Simulation summary

Experiment gives Bi2CdO4 (I41/amd) a volume of 17.49 Å³/atom (293 K, diffraction). r²SCAN predicts that Bi$_2$CdO$_4$ (space group I4$_1$/amd) has an average volume per atom of 17.7 Å3/atom.

HSE06 gives Fe2IrCu (space group P4/mmm) a computed band-gap energy of 0.00 eV.